Formula, Symmetry, Case, Theory, Remark, Result, observed
monoclinic HfO2, -, -1.5% uniaxial strain along [100], SevenNet-l3i5 (machine-learned potential), -, strain energy per atom 1.766 meV per atom; σ_uniaxial (tensile > 0) -3.156 GPa, -
rhombohedral GeSi3C3Sn, R3m, -, DFT (PBE), -, cell volume per atom 14.4 Å³ per atom, -
tetragonal WTi2C3, I4/mmm, -, DFT (PBE), -, mass per unit volume 8.541 g/cm³; average nearest-neighbor distance ⟨dNN⟩ 2.151 angstrom; lattice parameter a 3.075 angstrom; c-axis lattice parameter 12.97 angstrom; average distance from the Ti site to its 6 nearest neighbors 2.172 angstrom, -
SrBi2O6, P-31m, +1.5% uniaxial strain along [0001], SCAN, -, calculated Eg^dir 1.993 eV, -
tetragonal Co9Ta2Ti, P4/mmm, at 10 GPa, LAK, -, cell volume per atom 11.6 Å³ per atom, -
GeSe, -, "nanosheet, on the lattice of GeTe", HSEsol, -, calculated Eg^dir 1.525 eV, -
thortveitite-type In2Ge2O7, C2/m, -, PET-OMat-S (machine-learned potential), -, cell volume per atom 13.5 Å³ per atom, volume 12.54 Å³/atom (diffraction)
full-Heusler NbFe2Al, Fm-3m, -, PET-OMat-S (machine-learned potential), -, frequency of the lowest Γ-point optical mode (negative values denote imaginary frequencies) 227.4 cm-1, -
monoclinic ordered W0.5Mo0.5S0.75Te1.25, Pm, -, r2SCAN+D3(BJ), -, cell volume per atom 23.0 Å³ per atom, -
HfZrSiGeTe8, -, sheet, DFT (r2SCAN), -, conduction-band effective mass 0.36 m_0, -
monoclinic Mo3NbN4, P2/m, -0.5% uniaxial strain along [001], DFT (PBEsol), -, cell volume per atom 10.0 Å³ per atom, -
orthorhombic ordered AuBr0.5I0.5, Amm2, "+2% biaxial strain in the (010) plane, other dimensions held", PBE+D3, -, DOS at EF 0.091 states/eV per atom, -
monoclinic In3SbP2, Cc, -, DFT (PBE), -, average distance from the In site to its 4 nearest neighbors 2.679 angstrom, -
Sr2AsVO6, P4/mmm, -, MACE-MPA-0 (machine-learned potential), -, elastic constant C44 91.90 GPa; Poisson's ratio (Voigt–Reuss–Hill average) 0.271; longitudinal sound velocity vl (polycrystalline) 6.724 km/s; polycrystalline shear wave velocity 3.766 km/s; θD from elastic constants 542.4 K, -
Pb3HfNb2O9, Cmmm, -3% biaxial strain in the (001) plane, WC, -, "average DOS within approximately ±0.4 eV of the Fermi level 0.299 states/eV per atom; strain energy per atom 33.35 meV per atom; average in-plane normal stress (+ tensile, − compressive) -14.14 GPa", -
rhombohedral ordered Hf0.5Zr0.5N, R3m, -, DFT (PBEsol), -, cell volume per atom 14.7 Å³ per atom, -
tetragonal RuNbPb2O6, P4/mmm, -2.25% biaxial strain in the (001) plane, DFT (LDA), -, average DOS within approximately ±0.2 eV of the Fermi level 0.362 states/eV per atom; spin polarization near EF -14.59 %; maximum atom-resolved spin moment 0.581 μB, -
rhombohedral ordered InGa0.5Al0.5S3, R3, -, DFT (PBE), -, frequency of the lowest Γ-point optical mode (negative values denote imaginary frequencies) 68.42 cm-1, -
BaLu2Ni2O7, C2/m, -, PBE+U, -, cell volume per atom 12.1 Å³ per atom, -
HfWC2, P4/mmm, -, PET-OMAD-S (machine-learned potential), -, bulk elastic modulus 293 GPa, -
trigonal ordered CuIn0.5Ga0.5O2, P-3m1, -, WC, -, calculated bandgap energy 0.45 eV, -
cubic In4PN3, P-43m, -, PET-OMAD-S (machine-learned potential), -, bulk elastic modulus 107 GPa, -
HfSiGe2, P-4m2, -, DFT (LDA), -, calculated bandgap energy 0.00 eV, -
trigonal ordered In0.5Ga0.5Sb, P3m1, -1% biaxial strain in the (0001) plane, DFT (PBE), without LO-TO splitting, highest phonon wavenumber at q = 0 (without LO–TO splitting) 195 cm-1, -
CaTiO2S, P4/mmm, -, DFT (PBEsol), -, formation enthalpy -2.63 eV per atom, -
BaSrTi2O6, P4/mmm, -, DFT (PBE), -, frequency of the lowest Γ-point optical mode (negative values denote imaginary frequencies) -197.4 cm-1; average electronic part of the relative permittivity 6.575; long-wavelength index of refraction (isotropic average) 2.564, "Ba0.5Sr0.5TiO3 (alloy, Pm-3m): electronic permittivity 5.48 (298 K, square of refractive index, film deposited at 50% OMR, refractive index squared), refractive index 2.45 (film, at 470 nm, 298 K)"
Hf2VS6, P-3m1, -, DFT (PBE), -, maximum atom-resolved spin moment 1.410 μB, -
rhombohedral AuO2, R-3m, -, DFT (LDA), doubtful: it includes the strain energy of another functional's geometry, energy referenced to the orthorhombic Fmmm structure (form 1) -167.6 meV per atom, -
cubic Zn4Mn, Im-3m, -, LDA (VWN), not the ground state, total magnetic moment per atom 0.00 μB per atom, -
GeSi2C2Sn, Imm2, +1.5% biaxial strain in the (010) plane, DFT (LDA), -, cell volume per atom 14.9 Å³ per atom, -
tetragonal GaYN2, I4_1/amd, -, DFT (PBEsol), -, mass per unit volume 6.322 g/cm³; average nearest-neighbor distance ⟨dNN⟩ 2.042 angstrom; lattice parameter a 4.805 angstrom; c-axis lattice parameter 8.494 angstrom; average distance from the Ga site to its 2 nearest neighbors 1.961 angstrom, -
beta-quartz SiO2, -, +1% biaxial strain in the (0001) plane, HSE06@PBE, -, calculated bandgap energy 7.43 eV, "unstrained SiO2 (quartz, P3121): band gap 9.0 eV (approximate)"